Computed values

Compound  Space group  Case  experiment  Method  Remark  Highest zone-center phonon frequency [cm-1]
trigonal CdPbS2  P3m1, trigonal  at the lattice parameters of CdHgS2  -  r2SCAN+rVV10  without LO-TO splitting  339
BaAl2  Fd-3m  -  -  PET-OMat-S (machine-learned potential)  without LO-TO splitting  205
rhombohedral Mg2BiCl  R3m, rhombohedral  -  -  PBE  without LO-TO splitting  244
zinc-blende HgSe  -  (001) in-plane biaxial strain of -0.75%  unstrained HgSe (F-43m): highest zone-centre phonon = 133 cm⁻¹ (90 K, Raman scattering)  LDA  without LO-TO splitting  136